According to PBE, high tridymite (SiO2) has a V/N of 17.3 Å3/atom. In experiments on it, the volume is 15.23 Å³/atom (diffraction). According to revPBE+D3(BJ), orthorhombic SrHgPBr [Pmm2] (ε_[010] = -1%, uniaxial) has a V/N of 28.2 Å3/atom. At the PET-OMAD-S (machine-learned potential) level, cubic AlCNi3 [Pm-3m] (ε_[110] = +1.5%, uniaxial) shows a V/N of 10.4 Å3/atom. According to SevenNet-0 (machine-learned potential), monoclinic ordered Mg0.5Zn0.5O [Cm] has a V/N of 12.3 Å3/atom.